First-principles data

When beta-GaS (P63/mmc) is calculated with PBE+D3(BJ), the volume is 21.6 Å³ per atom. Measurements on it find a volume of 21.57 Å³/atom (diffraction). We ran PET-OMat-S (machine-learned potential) on Ba2SrCo3O6 (C2) and found that its volume is 16.8 Å³ per atom. We ran GGA-PBE on Ba2TiSnO6 (Fm-3m) and found that its volume is 13.9 Å³ per atom. When alpha-NaHg is calculated with SevenNet-0 (machine-learned potential) (remark: doubtful), the volume is 26.4 Å³ per atom. Experiment gives it a volume of 25.26 Å³/atom (diffraction). We ran GGA-PBEsol on In3GaPAs3 (Pmm2) and found that its volume is 26.1 Å³ per atom. We ran MACE-MPA-0+D3(BJ) (machine-learned potential) on alpha-Ga2O3 (R-3c) and found that its volume is 9.8 Å³ per atom. Experimentally, Ga2O3 (C2/m) has a volume of 10.44 Å³/atom (273 K, diffraction). When Zn2SSe (R3m) is calculated with GGA-PBEsol, the volume is 20.7 Å³ per atom. When V3B2 (P4/mbm) is calculated with PET-OMAD-S (machine-learned potential), the volume is 9.6 Å³ per atom. As measured, it has a volume of 10.02 Å³/atom (diffraction).